DFT results

Within GGA-PBEsol, cubic Mg2Sn is found to have a shear modulus (isotropic average) of 29.9 GPa, a polycrystalline elastic modulus E of 73.1 GPa, a Poisson's ratio of a randomly oriented polycrystal of 0.222, an elastic stiffness constant C11 of 77.7 GPa, an elastic stiffness constant C12 of 26.9 GPa and an elastic stiffness constant C13 of 26.9 GPa. Measurements on it find a shear modulus of 34.2 GPa (single crystal, isotropic average of measured single-crystal elastic constants), a C11 of 82 GPa and a C12 of 20.8 GPa.
CaZn2P2 (space group P-3m1) was studied in r2SCANh, where its calculated smallest valence-to-conduction band separation at the same k-point equals 1.96 eV.
Within HSEsol, La3LuSe6 (space group Pnnm) is found to have a formation enthalpy of -2.27 eV/atom.
Within vdW-DF2, KInS2 (space group C2/c) is found to have a formation enthalpy of -1.07 eV/atom.
Within rVV10, B27 FeB is found to have a shear modulus (isotropic average) of 141 GPa, a polycrystalline elastic modulus E of 364 GPa, a Poisson's ratio of a randomly oriented polycrystal of 0.290, an elastic stiffness constant C11 of 378 GPa, an elastic stiffness constant C12 of 243 GPa and an elastic stiffness constant C13 of 194 GPa. Experimentally, it has a Young's modulus of 600 GPa (orthorhombic) and a Poisson's ratio of 0.15.
Within an optimally tuned hybrid with spin-orbit coupling, Cu3SbSe3 (space group Pnma) (on the r2SCAN structure) is found to have a calculated smallest valence-to-conduction band separation at the same k-point of 1.52 eV.
CsNbB2O6 (space group Pmn21) was studied in revPBE, where its formation enthalpy equals -2.40 eV/atom.
Within BLYP, LiNO3 (space group R-3c) is found to have an average volume per atom of 10.4 A^3/atom.
Within PBE0, Cs5P5Se12 (space group P-4) is found to have an average volume per atom of 35.7 A^3/atom. As measured, it has a volume of 33.46 Å³/atom (292 K, diffraction).
Within revTPSS, fcc Ca (space group Fm-3m) is found to have a shear modulus (isotropic average) of 8.94 GPa, a polycrystalline elastic modulus E of 22.9 GPa, a Poisson's ratio of a randomly oriented polycrystal of 0.280, an elastic stiffness constant C11 of 22.6 GPa, an elastic stiffness constant C12 of 14.7 GPa and an elastic stiffness constant C13 of 14.7 GPa. When it is measured, the shear modulus is 7.5 GPa (fcc), the Young's modulus is 20.7 GPa (FCC, 298 K), the Poisson's ratio is 0.31 (fcc, polycrystal, derived from measured elastic moduli), the C11 is 27 GPa and the C12 is 18.2 GPa.
B2 ScAg was studied in PBE0, where its length of lattice vector a equals 3.431 angstrom. In experiments on ScAg (Pm-3m), a = 3.412 Å (experimental lattice constant quoted from earlier work).
CdCl2-type NiI2 was studied in vdW-DF-cx, where its formation enthalpy equals -0.11 eV/atom. In experiments on it, the formation enthalpy is -86 kJ/mol (hexagonal).